{"formula": "Hg3SSeTe", "sg": "Imm2", "xc": "MVS", "electron effective mass m* [m0]": 0.06}
{"formula": "RbTaSCl₄", "sg": "C2, No. 5", "xc": "HSE06", "calculated smallest direct gap [eV]": 3.615}
{"formula": "rocksalt CaO", "case": "+2% biaxial strain in the (110) plane", "xc": "BLYP+D3", "calculated band gap Eg [eV]": 3.6, "expt.": "unstrained CaO (Fm-3m): optical gap = 6.9 eV (at an unstated temperature)"}
{"formula": "MgGePAs", "sg": "I2₁2₁2₁, No. 24", "case": "on the lattice of MgSnPAs", "xc": "r2SCAN", "lowest zone-centre optic mode frequency (negative when imaginary) [cm^-1]": 103.9}
{"formula": "Lu2MnNi3Ge4", "sg": "C222", "xc": "r2SCAN", "remark": "doubtful: a missing or small moment may come from starting with too little spin, or none", "K0 [GPa]": 138}
{"formula": "PbMgBiH", "sg": "P4/nmm, No. 129", "xc": "vdW-DF3-opt1", "mean density of states in a window of roughly ±0.2 eV centred on EF [states/eV per atom]": 0.127}
{"formula": "ordered CuIn₀.₅Al₀.₅SSe", "sg": "C2, No. 5", "xc": "HSE06", "formation energy from the elements [eV atom⁻¹]": -0.7}
{"formula": "NiGaSb", "sg": "R-3m, No. 166", "xc": "HSE06", "calculated band gap Eg [eV]": 0.0}
{"formula": "Al5N2PAs2", "sg": "R3m", "case": "at 4 GPa", "xc": "PBEsol", "remark": "without LO-TO splitting", "highest optical phonon frequency at Γ [cm^-1]": 702}
{"formula": "W₂TiC₂Si", "sg": "Cm, No. 8", "xc": "SevenNet-l3i5 (machine-learned potential)", "remark": "doubtful: it relaxed to a cell whose proportions differ from the given one's by over 8%", "average volume per atom [Å³ per atom]": 12}
{"formula": "PtLi2Cu4", "sg": "I4/mmm", "xc": "MACE-MPA-0 (machine-learned potential)", "C44 [GPa]": 53.36, "Poisson's ratio νH in the Hill approximation": 0.308, "speed of sound (longitudinal, polycrystalline) [km/s]": 4.200, "vt (polycrystal) [km/s]": 2.214, "elastic-constant Debye temperature TD [K]": 304.7}
{"formula": "LaCo", "sg": "Cmcm", "xc": "r2SCAN", "total magnetic moment per atom [μB per atom]": 0.3}
{"formula": "KTlTeSe₄", "sg": "Cm, No. 8", "xc": "PBEsol", "calculated smallest direct gap [eV]": 0.645}
{"formula": "Ca₂ThTe₃S", "sg": "Amm2, No. 38", "xc": "HLE17", "remark": "doubtful", "hole effective mass mh* harmonically averaged over directions [m0]": 2.556}
{"formula": "MoSi2", "sg": "P4/mmm", "xc": "rev-vdW-DF2", "remark": "doubtful", "mean carrier speed at the Fermi energy [10⁵ m/s]": 6.212}
{"formula": "ZnScIrPt", "sg": "F-43m, No. 216", "xc": "PBEsol", "average volume per atom [Å³ per atom]": 15}
{"formula": "PoSe₂", "sg": "C2/m, No. 12", "xc": "LDA", "remark": "doubtful: it relaxed to a cell whose proportions differ from the given one's by over 8%", "formation energy from the elements [eV atom⁻¹]": -0.1}
{"formula": "kesterite Cu₂ZnSnSe₄", "sg": "I-4, No. 82", "case": "at 6 GPa", "xc": "HSE06", "calculated band gap Eg [eV]": 1.0, "expt.": "Cu2ZnSnSe4 (tetragonal, I-4) at ambient pressure: band gap = 1.0 eV"}
{"formula": "CaMgAu2Zn", "sg": "F222", "xc": "PBEsol", "average volume per atom [Å³ per atom]": 20}
{"formula": "MgInBr₂Cl", "sg": "P4/mmm, No. 123", "xc": "LAK", "formation energy from the elements [eV atom⁻¹]": -1.6}
{"formula": "Mg2STe", "sg": "R3m", "xc": "B3LYP", "calculated smallest direct gap [eV]": 2.787}
{"formula": "Ta₂ZrGe₆", "sg": "C222, No. 21", "xc": "HSE06", "calculated band gap Eg [eV]": 0.0}
{"formula": "Sr₂CuAl", "sg": "R3m, No. 160", "xc": "r2SCAN", "(ρλ)_c [10⁻¹⁶ Ω m²]": 25.78}
{"formula": "Hf₃ZrO", "sg": "Pm-3m, No. 221", "xc": "PBEsol", "average volume per atom [Å³ per atom]": 18}